First-principles data

Task: estimate the PBE+D3(BJ) result for a sheet of VNbAs2Br2 (Cm) (1 layer) (remark: doubtful).
Answer: work function φ 4.04 eV

Q: What does DFT-PBEsol give for Li1 Na1 Nb4 O10 (C2/m, No. 12)?
A: The formation energy is -2.53 eV atom⁻¹.

Task: estimate the DFT-PBEsol result for the (110) Mg1 O1 surface (17.9 Å thick layer).
Answer: conduction band minimum below the vacuum level 2.49 eV
As measured, Mg1 O1 (Fm-3m) has an electron affinity of 1 eV.

Q: What does DFT-PBE give for As2 Ga1 In3 Sb2 (Cm, No. 8)?
A: The V/N is 31.2 Å³/atom.

Q: What does DFT-PBEsol give for an isolated sheet of Hf1 Se2 (+1% in-plane biaxial strain)?
A: The conduction band minimum below the vacuum level is 5.01 eV.

Task: estimate the SevenNet-l3i5 (machine-learned potential) result for Al2 Ga1 N8 Nb3 (Pm, No. 6).
Answer: compression modulus 136 GPa

Task: estimate the DFT-PBEsol result for the (100) As1 In1 Pd2 surface (Pmn21, No. 31) (7.1 Å thick layer).
Answer: density of states within about 0.2 eV of the Fermi energy 0.442 states/eV per atom

Q: What does DFT (LDA) give for a neutral missing molybdenum atom (site 2 of 2) in Mo2 S5 Se3 W2 (P3m1, No. 156) (36-atom simulation cell) (remark: doubtful)?
A: The cell spin magnetic moment is 0.074 Bohr magnetons.

Q: What does DFT-PBEsol give for the (11-20) C2 Nb1 Ta1 surface (P-6m2, No. 187) (4.5 Å thick layer)?
A: The work function φ is 3.99 eV.

Task: estimate the HSE06@PBE result for a sheet of In2TeSe (P3m1) (2 layers).
Answer: ionization energy 5.53 eV

Q: What does DFT-PBEsol give for a neutral missing sodium atom (3-fold site) in Bi1 Na6 P1 (P-6m2, No. 187) (24-atom simulation cell) (remark: doubtful: the moment doesn't fit the electron count, so bands are partly filled on this k-mesh)?
A: The cell spin magnetic moment is 0.565 Bohr magnetons and the highest spin magnetic moment among all atomic sites is 0.076 Bohr magnetons.

Q: What does PET-MAD-S 1.6 (machine-learned potential) give for Cu1 Pd1 Sn2 (R3, No. 146)?
A: The compression modulus is 90 GPa.

Task: estimate the DFT (LDA) result for the (100) Ba1 Fe2 S4 surface (I4/m, No. 87) (7.3 Å thick layer) (remark: doubtful).
Answer: mean nearest-neighbour distance 2.223 Å, height difference between the highest and lowest nuclei in the film 6.723 Å and separation of the closest pair of atoms 2.068 Å

Q: What does DFT-PBE give for a neutral missing carbon atom (site 7 of 8) in C4 Si1 (R3m, No. 160) (40-atom simulation cell)?
A: The maximum atomic displacement in the host lattice is 0.118 Å.

Q: What does DFT-PBEsol give for a neutral aluminum-on-cobalt antisite (site 2 of 3) in Al9 Co7 (Pm-3m, No. 221) (32-atom simulation cell)?
A: The mean radial displacement of the defect's first coordination shell (positive outward) is 0.089 Å and the maximum atomic displacement in the host lattice is 0.091 Å.

Task: estimate the DFT-PBE result for the (001) Pt1 Si1 Sr1 surface (P213, No. 198) (9.8 Å thick layer).
Answer: surface energy 1.13 J m-2

Q: What does r²SCAN+rVV10 give for the (110) tetragonal CrB surface (6.1 Å thick layer) (remark: doubtful: it includes the strain energy of another functional's geometry)?
A: The surface energy is 3.35 J m-2.

Q: What does DFT-PBEsol give for iron at the titanium position in Hf1 O6 Pb2 Ti1 (Pmm2, No. 25) (1 out of 4)?
A: The length of lattice vector a is 4.050 Å, the length of lattice vector b is 7.887 Å, the c-axis length is 4.174 Å, the mean dopant-site bond length (CN = 5) is 1.938 Å and the relative variation of the volume per atom is -0.559 %.

Q: What does PET-OMat-S (machine-learned potential) give for CoNi2Al3 (P21/m)?
A: The softest optical mode frequency at q = 0 (negative if unstable) is 121.0 cm⁻¹.

Q: What does DFT (LDA) give for the (11-20) Cu1 Rh1 surface (P-6m2, No. 187) (6.7 Å thick layer) (remark: doubtful)?
A: The work function φ is 4.98 eV.

Task: estimate the DFT-PBE result for a neutral interstitial boron atom in N3 Nb1 Ta2 (Pmc21, No. 26) (supercell size: 24 atoms, reference: pure elements).
Answer: defect formation enthalpy ΔHf 4.43 eV

Task: estimate the PBE0@PBE result for a (001)-oriented surface of moganite (SiO2) (13.7 Å thick layer).
Answer: calculated direct band gap 4.804 eV
When bulk SiO2 (P42/mnm) is measured, the optical gap is 8.75 eV (single crystal, 290 K, optical absorption threshold).

Task: estimate the DFT-PBE result for the (100) Ba1 S2 surface (Cmmm, No. 65) (6.5 Å thick layer).
Answer: surface energy 0.88 J m-2

Task: estimate the r²SCAN+D4 result for Cd2 Mg1 O6 Zn3 (C2, No. 5) (remark: doubtful: it includes the strain energy of another functional's geometry).
Answer: ΔE_mix vs. P-4m2 CdZnO2 and P-4m2 MgZnO2 5.624 meV/atom

Q: What does DFT (LDA) give for a sheet of HfSnS4 (C2/m) (2 layers)?
A: The conduction band minimum below the vacuum level is 6.51 eV.

Q: What does DFT-PBEsol give for the (110) rock-salt PbS surface (8.3 Å thick layer)?
A: The surface energy is 0.34 J m-2.

Task: estimate the DFT-PBE result for full-Heusler Ni2MnSn.
Answer: net spin moment 1.02 μ_B/atom
In the lab, it shows a saturation moment per atom of 1.012 μB (saturation magnetisation).

Q: What does hybrid DFT (HSE06) give for Bi1 Sb1 Te3 (P2/m, No. 10)?
A: The calculated band-gap energy is 0.37 eV.

Task: estimate the RPBE result for the (11-20) Co1 Rh1 surface (P-6m2, No. 187) (6.6 Å thick layer) (remark: doubtful: it includes the strain energy of another functional's geometry).
Answer: surface energy 2.29 J m-2

Q: What does DFT-PBEsol give for the (010) Cd1 P4 surface (P21/c, No. 14) (7.7 Å thick layer)?
A: The mean nearest-neighbour distance is 2.295 Å, the height difference between the highest and lowest nuclei in the film is 6.841 Å and the separation of the closest pair of atoms is 2.184 Å.

Q: What does DFT (r2SCAN) give for carbon at the nitrogen position in tetragonal LiH2N (12.5% C substitution)?
A: The cell spin magnetic moment is 1 Bohr magnetons.

Task: estimate the DFT-PBEsol result for Li1 N6 Na1 Si4 (Cm, No. 8).
Answer: vL (polycrystal) 10.39 km s⁻¹, transverse sound velocity vt of the polycrystalline aggregate 6.181 km s⁻¹ and Debye temperature (elastic) 938.1 K